Simulation summary

ordered Mg₀.₄Cd₀.₆Se in R3̄m by PET-OMAD-S (machine-learned potential) -> lowest zone-center optical phonon frequency (negative if imaginary) 42.29 1/cm
Ag2MgGeTe4 in I-42m, on the lattice of K2MgGeTe4 by DFT-PBEsol -> lowest zone-center optical phonon frequency (negative if imaginary) -77.69 1/cm
L12 Rh₃Nb, under biaxial strain of +3% in the (110) plane by HSE12 -> lowest zone-center optical phonon frequency (negative if imaginary) 102.4 1/cm
LiI in P-3m1 by r2SCAN+D3(BJ) -> lowest zone-center optical phonon frequency (negative if imaginary) 47.56 1/cm
GaAuNb₄C₂ in P6̄m2 by PET-MAD-S 1.6 (machine-learned potential) -> lowest zone-center optical phonon frequency (negative if imaginary) 65.52 1/cm
ordered In₀.₂Ga₀.₆Al₀.₂N in R3m by DFT-PBEsol -> lowest zone-center optical phonon frequency (negative if imaginary) 69.60 1/cm
akimotoite (MgSiO3) in R-3, -1.5% uniaxial strain along [1-100] by DFT-r2SCAN -> lowest zone-center optical phonon frequency (negative if imaginary) 291.3 1/cm, ⟨ε∞⟩ 2.989, polarization-averaged long-wavelength refractive index 1.729 [measured: unstrained MgSiO3 (Pbca): electronic permittivity = 2.76 (along a, 60 K, polarised infrared reflectance); unstrained MgSiO3 (clinoenstatite): refractive index = 1.66 (at 589 nm, single value)]
SrBi2ZrO6 in R3, at 8 GPa by r2SCAN+D3(BJ)-ATM -> lowest zone-center optical phonon frequency (negative if imaginary) 98.36 1/cm, ⟨ε∞⟩ 5.427, polarization-averaged long-wavelength refractive index 2.330, optical anisotropy Δn (ne − no) -0.099
SnIn₂F₄ in I4/mmm, in the unit cell of In₂PbF₄ by rVV10 -> lowest zone-center optical phonon frequency (negative if imaginary) 31.62 1/cm
AlZrSr₂O₆ in Fm3̄m by PET-OMAD-S (machine-learned potential) -> lowest zone-center optical phonon frequency (negative if imaginary) -67.32 1/cm
Al₂ZnSe₄ in P4̄2m, +1.5% [110] uniaxial strain by DFT-PBEsol -> lowest zone-center optical phonon frequency (negative if imaginary) 77.69 1/cm, ⟨ε∞⟩ 6.644, polarization-averaged long-wavelength refractive index 2.578
ordered Mg₀.₅Zn₀.₅S₀.₇₅Te₀.₂₅ in Amm2, external pressure of 4 GPa by DFT-HSE06 -> lowest zone-center optical phonon frequency (negative if imaginary) 46.45 1/cm
NaLiGeF6 in P312 by DFT-PBEsol -> lowest zone-center optical phonon frequency (negative if imaginary) 117.3 1/cm, ⟨ε∞⟩ 1.975, polarization-averaged long-wavelength refractive index 1.405, optical anisotropy Δn (ne − no) -0.027
CoVSi in P6̄2m by DFT-PBEsol -> lowest zone-center optical phonon frequency (negative if imaginary) 101.8 1/cm
Al₂Li in Fm3̄m by DFT-PBEsol -> lowest zone-center optical phonon frequency (negative if imaginary) 204.1 1/cm
ordered Hf₀.₅Zr₀.₅O₂ in Cmmm, external pressure of 9 GPa by DFT-r2SCAN -> lowest zone-center optical phonon frequency (negative if imaginary) 71.12 1/cm, isotropic average of the lattice thermal conductivity tensor at 300 K 21.43 W/m·K, isotopically pure lattice thermal conductivity κ_pure at 300 K, averaged over x, y and z 21.64 W/m·K
ordered Ga₀.₅In₀.₅S in R3̄m by DFT-HSE06 -> lowest zone-center optical phonon frequency (negative if imaginary) -73.05 1/cm
Zr₂Hf₂CN₃ in P4mm by DFT-HSE06 -> lowest zone-center optical phonon frequency (negative if imaginary) 116.8 1/cm
MgIrCuGa in F-43m by DFT-PBEsol -> lowest zone-center optical phonon frequency (negative if imaginary) 113.3 1/cm
In₂Fe₂LaB in P4/mmm by PET-OMat-S (machine-learned potential) -> lowest zone-center optical phonon frequency (negative if imaginary) 93.46 1/cm
CaLa2AlO in P4/mmm by DFT-PBEsol -> lowest zone-center optical phonon frequency (negative if imaginary) 78.90 1/cm, e-ph resistivity at 300 K (I ∥ ab) 28.93 uOhm cm, phonon-limited electrical resistivity ρc at 300 K 38.48 uOhm cm, electron-phonon coupling strength λ 0.256, electronic mean free path at T = 300 K 8.043 nm
AlCoGe in P4/nmm by DFT-r2SCAN -> lowest zone-center optical phonon frequency (negative if imaginary) 147.1 1/cm
Na₃Fr₂I₂Br₃ in C2/m by DFT-HSE06 -> lowest zone-center optical phonon frequency (negative if imaginary) 25.85 1/cm
AuAgZn₈ in P2/m by DFT-PBEsol -> lowest zone-center optical phonon frequency (negative if imaginary) 40.51 1/cm